According to SCAN, a neutral arsenic vacancy defect in lithium iron arsenide (space group P4/nmm) (24-atom cell) has a near-Fermi-level density of states (DOS, window half-width ≈ 0.4 eV) of 0.567 states/eV per atom, a spin polarization near EF of -13.38 %, a total spin magnetic moment of the cell of 19.7 μB and a maximum site-projected spin moment of 2.719 μB.
At the DFT (PBE) level, a (11-20)-oriented surface of InTiAs2 (space group P3m1) (6.3 Å film) shows a mean nearest-neighbor separation of 2.552 Å, an extent of the slab's atomic coordinates along the surface normal of 4.837 Å and a minimum atomic pair distance r_min of 2.506 Å.
According to DFT (PBEsol), Sr2TiNbO6 (space group P4/mmm) has a volume per atom of 12 Å^3/atom.
At the DFT (PBE) level, TaNbSb2O10 (space group P1) shows a ρ_calc of 6.563 g/cm^3, a mean nearest-neighbor separation of 1.935 Å, an a of 4.881 Å, a unit-cell edge length b of 5.511 Å, a cell parameter along the c axis of 6.979 Å and a mean Nb–neighbor distance (6 nearest neighbors) of 2.027 Å.
According to MACE-MPA-0 (machine-learned potential), a (11-20)-oriented surface of InGaPSb (space group P3m1) (8.4 Å film) has a surface energy per unit area of 0.4 J/m2.
At the PET-OMat-S (machine-learned potential) level, sulfur substituting for germanium in ordered Si0.5Ge0.25Sn0.25 (space group P3m1) (1 in 9) shows a substitutional energy of 0.1 eV.
According to DFT (PBE), a neutral zirconium-on-lead antisite (site 2 of 2) in PZT 50/50 (space group P4mm) (30-atom cell, from the pure elements) (remark: doubtful: it includes the strain energy of another functional's geometry) has a formation energy of -1.7 eV.
According to PBE+D3(BJ), orthorhombic silicon disulfide (space group Ibam) has a volume per atom of 24 Å^3/atom. Measurements on it find a volume of 24.96 Å³/atom (diffraction).
At the DFT (PBE) level, Y3Si2I (space group P-3m1) (remark: doubtful: it includes the strain energy of another functional's geometry) shows a formation energy of -0.9 eV/atom.
According to LDA+U, a (11-20)-oriented surface of delafossite copper indium oxide (space group R-3m) (5.0 Å film) (remark: doubtful: it includes the strain energy of another functional's geometry) has a surface energy per unit area of 1.2 J/m2.
At the PBEsol+D3(BJ) level, a nanosheet of InGaSeTe (space group R3m) (1 layer) shows a calculated band gap of 0.4 eV.
At the HSE06 hybrid DFT level, Bi3FeNi2S8 (space group R-3m) (remark: doubtful) shows a maximum site-projected spin moment of 3.853 μB.
According to PW91, antimony substituting for tellurium in a sheet of molybdenum ditelluride (12.5% Sb) (remark: doubtful: the moment doesn't fit the electron count, so bands are partly filled on this k-mesh) has a total spin magnetic moment of the cell of 0.752 μB and a maximum site-projected spin moment of 0.176 μB.
According to r2SCAN meta-GGA, a neutral O vacancy in Na2SeO4 (space group Fddd) (28-atom cell) has a mean radial displacement of the defect's first coordination shell (positive outward) of -0.225 Å and a largest displacement of a host atom of 0.282 Å.
At the PET-OMat-S (machine-learned potential) level, ordered SnSe0.75S0.25 (space group Pm-3m) shows a Γ-point frequency of the computational cell's topmost phonon branch of 90.07 cm⁻¹.
At the DFT-LDA level, a (010)-oriented surface of titanium monosilicide (space group Cmmm) (12.3 Å film) shows a near-Fermi-level density of states (DOS, window half-width ≈ 0.2 eV) of 0.711 states/eV per atom.
According to DFT (PBEsol), ordered PbTe0.5S0.5 (space group P4/mmm) has a ρ_calc of 7.958 g/cm^3, a mean nearest-neighbor separation of 3.105 Å, a mean S–neighbor distance (6 nearest neighbors) of 3.105 Å and a mean Te–neighbor distance (6 nearest neighbors) of 3.105 Å.
At the DFT (PBEsol) level, a (11-20)-oriented surface of InAlAsSb (space group R3m) (3.9 Å film) shows a mean nearest-neighbor separation of 2.527 Å, an extent of the slab's atomic coordinates along the surface normal of 3.495 Å and a minimum atomic pair distance r_min of 2.411 Å.
According to PBE+D4, the (11-20) surface of CuPt-ordered In2PAs (space group R3m) (8.4 Å film) has a valence band maximum below the vacuum level of 5.0 eV.
At the r²SCAN+rVV10 level, a neutral germanium-on-bismuth antisite (site 1 of 2) in GeBi2Sb2Te7 (space group P3m1) (36-atom cell) shows a calculated widest DOS gap near the Fermi level EF of 0.401 eV and a calculated gap between the highest occupied and lowest unoccupied levels of 0.000 eV.
According to WC, a (0001)-oriented surface of 2H-silver (9.6 Å film) has a near-Fermi-level density of states (DOS, window half-width ≈ 0.2 eV) of 0.305 states/eV per atom.
According to PET-OMat-S (machine-learned potential), a neutral hafnium vacancy defect in HfCoSi (space group Imm2) (under -0.75% of biaxial strain in the (110) plane (on the ordered crystal's own axes), 24-atom cell, from the pure elements) has a formation energy of 1.4 eV.
At the r2SCAN meta-GGA level, Ac2O2BrCl (space group P4mm) shows an ε(0) of 13.
According to PET-OMat-S (machine-learned potential), Cd6S5Te (space group P3m1) has a C44 of 14.38 GPa and a ν (Hill average) of 0.349.
At the PBE+D3(BJ) level, a neutral N vacancy (site 5 of 6) in InAlN2 (space group P3m1) (36-atom cell) (remark: doubtful: the moment doesn't fit the electron count, so bands are partly filled on this k-mesh) shows a total spin magnetic moment of the cell of 0.836 μB and a maximum site-projected spin moment of 0.038 μB.
According to DFT (PBEsol), the (11-20) surface of In3GaN3As (space group P3m1) (7.1 Å film) has a mean nearest-neighbor separation of 2.106 Å, an extent of the slab's atomic coordinates along the surface normal of 6.935 Å and a minimum atomic pair distance r_min of 1.890 Å.
At the DFT (PBEsol) level, Na2O (space group Fm-3m) shows a volume per atom of 14 Å^3/atom. As measured, it has a volume of 14.25 Å³/atom (diffraction).
According to PET-OMat-S (machine-learned potential), a neutral carbon vacancy defect in Zr2CN (space group P4/mmm) (32-atom cell, from the pure elements) has a formation energy of 1.4 eV.
At the r2SCAN meta-GGA level, BaSe2 (space group C2/c) shows an a of 9.817 Å, a unit-cell edge length b of 4.971 Å, a cell parameter along the c axis of 9.398 Å, a ρ_calc of 4.846 g/cm^3, a mean nearest-neighbor separation of 2.708 Å and an angle between the a and c axes of the conventional cell of 118.1 degrees. In the lab, BaSe2 (C2/c) shows a = 9.82, b = 4.929, c = 9.335 Å (powder, Guinier X-ray diffraction, on the paper's own axes) and a density of 4.94 g/cm³ (ThC2 type, X-ray diffraction).
At the DFT (PBE) level, NiRu2Al3 (space group P-3m1) shows a formation energy of -0.7 eV/atom.
At the DFT (PBE) level, a (10-10)-oriented surface of iron palladium (space group R-3m) (3.9 Å film) shows a mean nearest-neighbor separation of 2.495 Å, an extent of the slab's atomic coordinates along the surface normal of 2.908 Å and a minimum atomic pair distance r_min of 2.334 Å.
At the HSE06@PBE level, a nanosheet of Hf3S5Se (space group Cm) (2 layers) shows a valence band maximum below the vacuum level of 6.5 eV.